Crystal  Space group  System  Method  Remark  Result  observed
PbSe  -  isolated sheet  DFT-PBEsol  -  direction-averaged hole mass m_h (harmonic mean) 0.115 m_e  -
Bi2Ru2O7  Fd-3m  -1% biaxial strain in the (110) plane  MACE-MPA-0+D3(BJ) (machine-learned potential)  -  cell volume per atom 13 Å^3/atom  -
AgCuAl  I4mm  -  DFT-PBE  -  density 7.421 g/cm3; avg. NN distance r_NN 2.623 Å; unit-cell edge length a 3.155 Å; lattice constant c 8.917 Å; average distance from the Ag site to its 12 nearest neighbors 2.833 Å  -
GaAlAsSb  R3m  -  HSE06@PBE  -  calculated bandgap 1.0 eV  -
CaCdZnO3  P3m1  -  SevenNet-l3i5 (machine-learned potential)  -  cell volume per atom 16 Å^3/atom  -
W3S4Se2  -  isolated sheet  DFT-PBEsol  -  CBM depth below vacuum 3.6 eV  -
BaLiAgGeSe4  I-4  -  DFT-PBEsol  -  unit-cell edge length a 7.000 Å; lattice constant c 8.272 Å; density 5.249 g/cm3; avg. NN distance r_NN 2.549 Å; minimum distance from Se to its nearest neighbors 2.365 Å; maximum distance from Se to its first-shell neighbors 2.666 Å  -
InScO3  P3m1  ε_biax = -1.2% in the (11-20) plane  DFT-r2SCAN  -  ΔE vs. the undeformed cell 2.462 meV per atom; ⟨σ_∥⟩ (tension positive) -2.526 GPa  -
KBeSb  P63mc  -  PET-OMat-S (machine-learned potential)  -  wavenumber of the lowest-lying optical phonon at the Brillouin zone centre (negative if imaginary) -27.47 1/cm  -
η-AuSn4  Ccce  ε_biax = +1.6% in the (010) plane  DFT-PBEsol  -  calculated bandgap 0.0 eV  -
h-BN  -  uniaxial strain ε = +3% along [1-100]  DFT (LDA)  -  cell volume per atom 9 Å^3/atom  unstrained BN (P63/mmc): volume = 9.04 Å³/atom (diffraction)
spinel CuTi2S4  Fd-3m  at 1.5 GPa  DFT (LDA)  -  electronic density of states near the Fermi level (within about 0.4 eV) 0.511 states/eV per atom  -
wurtzite GaAs  -  -  Tersoff (force field)  without LO-TO splitting  highest optical phonon frequency at Γ 349 1/cm  GaAs (P63mc): highest zone-centre phonon = 267 cm⁻¹ (nanostructure, Raman scattering at room temperature)
Zr9Fe7Ga14  Fm-3m  -  DFT-PBE  -  magnetization M 0.0 Bohr magnetons per atom  -
beta′-NbRu  -  -  DFT-PBEsol  -  E_f -0.2 eV per atom  -
HfZrN2  P-6m2  -  DFT-PBEsol  -  E_f -1.9 eV per atom  -